At the hybrid DFT (HSE06) level, Ga2 N3 Y1 (space group No. 71) (same cell size and shape as Sc2YN3) (remark: doubtful: the step to a band edge, which was taken from another method's bands, may not hold here) shows a calculated smallest direct gap of 1.023 eV.
According to PBE0, C1 O3 Sr1 (space group No. 167) (same cell size and shape as CaCO3) has a calculated smallest direct gap of 8.046 eV.
According to DFT (LDA), Cd1 Mg7 O8 (space group No. 10) has a calculated smallest direct gap of 2.696 eV.
According to r2SCANh+SOC, fluorite ThO2 (biaxially strained by -1% in the (001) plane) has a calculated smallest direct gap of 5.883 eV. Experimentally, unstrained ThO2 (fluorite (cubic), Fm-3m) has a band gap of 5.4 eV (single crystal, spectroscopic ellipsometry).
At the r2SCAN+D3(BJ) level, In1 Sb1 Se2 Te1 (space group No. 160) shows a calculated smallest direct gap of 0.365 eV.
According to DFT (LDA), Al1 B3 N4 (space group No. 44) has a calculated smallest direct gap of 2.740 eV.
At the hybrid DFT (HSE06) level, BaHfTi2O7 (space group Imma) (at 4 GPa) shows a calculated smallest direct gap of 4.133 eV.
According to r2SCAN+rVV10, CdSiO3 (space group R-3) (at 2 GPa) has a calculated smallest direct gap of 3.373 eV. In experiments on CdSiO3 (P21/c) at ambient pressure, the band gap is 5.1 eV (powder, 10 K, synchrotron UV-VUV luminescence excitation edge).
At the hybrid DFT (HSE06) level, Cd2 S1 Se1 (space group No. 115) shows a calculated smallest direct gap of 1.750 eV.
At the HSE06@PBE level, Cd1 O6 Sr2 Te1 (space group No. 12) shows a calculated smallest direct gap of 3.377 eV. As measured, Cd1 O6 Sr2 Te1 (P21/c) has a band gap of 3.8 eV (powder, diffuse reflectance).
According to DFT (PBE), A-type Y2O3 (space group P-3m1) (-0.5% biaxial strain in the (0001) plane) has a calculated smallest direct gap of 4.469 eV. Experimentally, unstrained Y2O3 (Ia-3) has a band gap of 5.6 eV (approximate).
According to DFT (PBE), Ba3 O9 Sn1 Ti2 (space group No. 25) has a calculated smallest direct gap of 2.473 eV.
According to hybrid DFT (HSE06), In1 N1 has a calculated smallest direct gap of 0.745 eV. As measured, it has a band gap of 0.67 eV (direct).
According to DFT (PBE), a sheet of Mo1 Te4 W1 has a calculated smallest direct gap of 1.195 eV.
According to HSE06@PBE, S2 Se4 Sn3 (space group No. 156) (under uniaxial strain of +1.5% in the [1-100] direction) has a calculated smallest direct gap of 1.650 eV.
According to HSE06@PBE, Ge2 N4 Si1 (space group No. 11) (uniaxial ε_[100] = +2%, ε_⊥ = 0) has a calculated smallest direct gap of 4.039 eV.
At the HSEsol level, Hf1 O8 Ti2 Zr1 (space group No. 47) (biaxially strained by -1% in the (001) plane) shows a calculated smallest direct gap of 3.384 eV.
At the PBE0@PBE level, Hf1 Pt1 S2 Se2 (space group No. 156) (under uniaxial strain of -1% in the [1-100] direction) shows a calculated smallest direct gap of 2.772 eV.
According to hybrid DFT (HSE06), tetragonal BaCu2S2 (under uniaxial strain of +2% in the [100] direction) has a calculated smallest direct gap of 1.241 eV. Experiment gives unstrained BaCu2S2 (α, Pnma) a band gap of 2.3 eV.
According to DFT (PBEsol), matlockite (PbFCl) (space group P4/nmm) (-3% biaxial strain in the (100) plane) has a calculated smallest direct gap of 3.377 eV. When unstrained PbFCl (P4/nmm) is measured, the band gap is 5.2 eV (single crystal, reflection spectroscopy).
At the HSE06@PBE level, Ba2 La1 O6 Sb1 (space group No. 148) shows a calculated smallest direct gap of 6.026 eV.
At the PBE0 level, cubic antiperovskite Ba3NAs (under uniaxial strain of +0.5% in the [111] direction) shows a calculated smallest direct gap of 0.864 eV.
According to rev-vdW-DF2, Hf1 S4 Sn1 (space group No. 164) (uniaxial ε_[11-20] = +1.6%, ε_⊥ = 0) has a calculated smallest direct gap of 1.575 eV.
At the B3LYP level, Al1 As2 In2 Sb1 (space group No. 156) (at 3 gigapascals) shows a calculated smallest direct gap of 0.620 eV.
According to hybrid DFT (HSE06), zinc-blende BeTe has a calculated smallest direct gap of 4.480 eV. As measured, it has a smallest direct gap of 4.2 eV.
According to DFT (LDA), Sn3Se2O4 (space group C2) has a calculated smallest direct gap of 0.736 eV.
According to DFT (PBE), Hf1 O6 Pb1 Sr1 Ti1 (space group No. 216) has a calculated smallest direct gap of 2.566 eV.
According to DFT (LDA), Ca1 O6 Pb1 Ti2 (space group No. 123) (at 4.5 gigapascals) has a calculated smallest direct gap of 1.987 eV.
At the HSE06@PBE level, tetragonal HfO2 (at 2 gigapascals) shows a calculated smallest direct gap of 6.552 eV. As measured, HfO2 (monoclinic, P21/c) at ambient pressure has a smallest direct gap of 5.61 eV (powder, 300 K, diffuse reflectance).
At the DFT (LDA) level, Al2 As1 P1 (space group No. 31) shows a calculated smallest direct gap of 1.251 eV.
According to GW (G0W0@PBE), S1 Sb2 Se1 Te1 (space group No. 160) (biaxially strained by +1.5% in the (0001) plane) has a calculated smallest direct gap of 0.547 eV.
At the DFT (PBEsol) level, Ge1 Hf3 O8 (space group No. 25) (at 3 gigapascals) shows a calculated smallest direct gap of 2.164 eV.